| Formula | Space group | lab value | Theory | Calculated E_gap [eV] |
|---|---|---|---|---|
| alpha-LiNH2 | I-4 | - | DD-r2SCANH | 7.0 |
| SrGe2Br4 | P-3m1, trigonal | - | r2SCAN+rVV10 | 0.0 |
| NaMgSb | F-43m, cubic | - | HSE06 | 1.8 |
| CsPbTaO4 | Cm, monoclinic | - | HSE06 | 3.8 |
| BaFeAs2 | P21/m, monoclinic | - | r2SCAN | 0.0 |
| Tl4HgSeS2 | Ibam, orthorhombic | - | HSE06 | 0.5 |
| B-vanadium(V) oxide | - | V2O5 (Pmmn): optical gap 2.31 eV (powder, diffuse reflectance) | PBE+U | 1.5 |
| Ti2MoPb | P42/mmc, tetragonal | - | r2SCAN | 0.0 |